First-principles data

* anti-CdCl2-type Cs2O, (0001) in-plane biaxial strain of -1.2%: GGA-PBEsol lattice parameter a 4.075 Å, length of lattice vector c 20.94 Å, density 4.661 g/cm3, average nearest-neighbor distance ⟨dNN⟩ 2.808 Å, shortest center-to-vertex distance in the Cs coordination polyhedron 2.808 Å, largest Cs–ligand distance in the first coordination shell 2.808 Å [expt.: unstrained Cs2O (R-3m): density = 4.68 g/cm³; unstrained Cs2O (anti-CdCl2 type, R-3m): a = 4.256, c = 18.99 Å (single crystal, single-crystal X-ray diffraction)]
* NiPtGeSi (space group Pm), at a pressure of 15 GPa: GGA-PBE lattice parameter a 5.336 Å, cell length b 3.471 Å, length of lattice vector c 5.807 Å, density 10.95 g/cm3, average nearest-neighbor distance ⟨dNN⟩ 2.331 Å, shortest center-to-vertex distance in the Ge coordination polyhedron 2.297 Å
* Ir2W3Ti3 (space group Pmm2), (001) in-plane biaxial strain of +2.4%: r²SCAN lattice parameter a 5.055 Å, cell length b 5.162 Å, length of lattice vector c 4.907 Å, density 14.00 g/cm3, average nearest-neighbor distance ⟨dNN⟩ 2.565 Å, shortest center-to-vertex distance in the Ti coordination polyhedron 2.435 Å
* ZrLaBr2, atomically thin sheet: GGA-PBE lattice parameter a 3.765 Å, average nearest-neighbor distance ⟨dNN⟩ 2.934 Å, vertical distance between the top and bottom atoms 6.678 Å, shortest center-to-vertex distance in the Br coordination polyhedron 2.820 Å, largest Br–ligand distance in the first coordination shell 3.048 Å
* GaTi3O6 (space group R3): GGA-PBEsol lattice parameter a 5.055 Å, length of lattice vector c 13.79 Å, density 5.049 g/cm3, average nearest-neighbor distance ⟨dNN⟩ 1.959 Å
* VSn2Se6 (space group P-3m1): PBE+D3(BJ) lattice parameter a 3.727 Å, length of lattice vector c 17.46 Å, density 6.027 g/cm3, average nearest-neighbor distance ⟨dNN⟩ 2.652 Å
* Nb3TaN4 (space group Pmm2), -3% [010] uniaxial strain: GGA-PBE lattice parameter a 2.927 Å, cell length b 2.825 Å, length of lattice vector c 10.38 Å, density 9.975 g/cm3, average nearest-neighbor distance ⟨dNN⟩ 2.205 Å, shortest center-to-vertex distance in the Ta coordination polyhedron 2.200 Å
* Al4CuRu (space group P4/nmm), (001) in-plane biaxial strain of -2%: GGA-PBE lattice parameter a 4.052 Å, length of lattice vector c 11.94 Å, density 4.615 g/cm3, average nearest-neighbor distance ⟨dNN⟩ 2.509 Å, shortest center-to-vertex distance in the Cu coordination polyhedron 2.489 Å, largest Cu–ligand distance in the first coordination shell 2.533 Å
* NiPdCoFe (space group Pmmm): GGA-PBEsol lattice parameter a 3.559 Å, cell length b 3.582 Å, length of lattice vector c 3.692 Å, density 9.873 g/cm3, average nearest-neighbor distance ⟨dNN⟩ 2.525 Å, shortest center-to-vertex distance in the Ni coordination polyhedron 2.525 Å
* NiSi2 (space group Fm-3m), -2% uniaxial strain along [111]: GGA-PBE lattice parameter a 5.428 Å, density 4.773 g/cm3, average nearest-neighbor distance ⟨dNN⟩ 2.329 Å, shortest center-to-vertex distance in the Si coordination polyhedron 2.329 Å, largest Si–ligand distance in the first coordination shell 2.358 Å, average transverse strain 0.572 % [expt.: unstrained NiSi2 (Fm-3m): density = 4.8 g/cm³ (300 K); unstrained NiSi2 (fluorite, Fm-3m): a = 5.395 Å]
* Al6CuAuHf4 (space group C2/m): GGA-PBEsol lattice parameter a 8.886 Å, cell length b 5.253 Å, length of lattice vector c 9.092 Å, density 9.466 g/cm3, average nearest-neighbor distance ⟨dNN⟩ 2.700 Å, angle β between the conventional lattice vectors a and c 110.1 deg
* Zr2Hf3C4N (space group Cm), (100) in-plane biaxial strain of -3%: GGA-PBEsol lattice parameter a 10.89 Å, cell length b 3.163 Å, length of lattice vector c 7.748 Å, density 11.05 g/cm3, average nearest-neighbor distance ⟨dNN⟩ 2.246 Å, shortest center-to-vertex distance in the Zr coordination polyhedron 2.254 Å
* ZnMg3O4 (space group C2/m): GGA-PBE lattice parameter a 10.01 Å, cell length b 3.022 Å, length of lattice vector c 5.228 Å, density 4.314 g/cm3, average nearest-neighbor distance ⟨dNN⟩ 2.126 Å, angle β between the conventional lattice vectors a and c 100.1 deg
* TiZnLi2H8 (space group P-1): GGA-PBEsol lattice parameter a 5.303 Å, cell length b 5.723 Å, length of lattice vector c 7.239 Å, density 2.287 g/cm3, average nearest-neighbor distance ⟨dNN⟩ 1.751 Å, shortest center-to-vertex distance in the Li coordination polyhedron 1.740 Å
* ZrSi2N4 (space group Pm), +2% uniaxial strain along [100]: GGA-PBE lattice parameter a 8.014 Å, cell length b 3.083 Å, length of lattice vector c 7.847 Å, density 3.838 g/cm3, average nearest-neighbor distance ⟨dNN⟩ 1.804 Å, shortest center-to-vertex distance in the Si coordination polyhedron 1.707 Å
* Zr3HfN4 (space group C2/m): r²SCAN lattice parameter a 10.72 Å, cell length b 3.225 Å, length of lattice vector c 5.605 Å, density 8.844 g/cm3, average nearest-neighbor distance ⟨dNN⟩ 2.255 Å, angle β between the conventional lattice vectors a and c 100.0 deg
* Pb5C4Ge (space group R3m): GGA-PBEsol (remark: doubtful: the cells may differ in a second way, such as a distortion that only some of them made, so their differences needn't come from the stated change) lattice parameter a 3.823 Å, length of lattice vector c 49.12 Å
* CuCo (space group P-6m2): GGA-PBE lattice parameter a 2.494 Å, length of lattice vector c 4.264 Å, density 8.857 g/cm3, average nearest-neighbor distance ⟨dNN⟩ 2.494 Å, shortest center-to-vertex distance in the Cu coordination polyhedron 2.494 Å, largest Cu–ligand distance in the first coordination shell 2.572 Å
* Mo3WNbTa3 (space group Cmm2), (001) in-plane biaxial strain of -0.5%: GGA-PBE lattice parameter a 3.218 Å, cell length b 4.609 Å, length of lattice vector c 18.11 Å, density 13.69 g/cm3, average nearest-neighbor distance ⟨dNN⟩ 2.773 Å, shortest center-to-vertex distance in the Nb coordination polyhedron 2.775 Å
* SnO (space group Pmn21), at 1 GPa: rVV10 lattice parameter a 3.399 Å, cell length b 5.811 Å, length of lattice vector c 3.805 Å, density 5.953 g/cm3, average nearest-neighbor distance ⟨dNN⟩ 2.167 Å, shortest center-to-vertex distance in the Sn coordination polyhedron 2.167 Å [expt.: SnO (tetragonal, P4/nmm) at ambient pressure: density = 6.39 g/cm³]
* Cu17Pd4Mn7 (space group P4mm): GGA-PBE lattice parameter a 3.807 Å, length of lattice vector c 25.49 Å
* AlGa3N2AsP (space group Cm), (010) in-plane biaxial strain of -0.75%: LDA lattice parameter a 6.997 Å, cell length b 7.058 Å, length of lattice vector c 4.923 Å, density 5.054 g/cm3, average nearest-neighbor distance ⟨dNN⟩ 2.065 Å, shortest center-to-vertex distance in the N coordination polyhedron 1.945 Å
* Sb (space group Pm-3m): r²SCAN lattice parameter a 3.087 Å, density 6.873 g/cm3, average nearest-neighbor distance ⟨dNN⟩ 3.087 Å, shortest center-to-vertex distance in the Sb coordination polyhedron 3.087 Å, largest Sb–ligand distance in the first coordination shell 3.087 Å [expt.: a = 3.16 Å (diffraction); Sb (R-3m): density = 6.69 g/cm³ (300 K)]
* body-centered cubic Ag3PO4: r²SCAN lattice parameter a 6.016 Å, density 6.383 g/cm3, average nearest-neighbor distance ⟨dNN⟩ 1.859 Å [expt.: a = 6.01 Å (H2_1, diffraction), density = 6.37 g/cm³]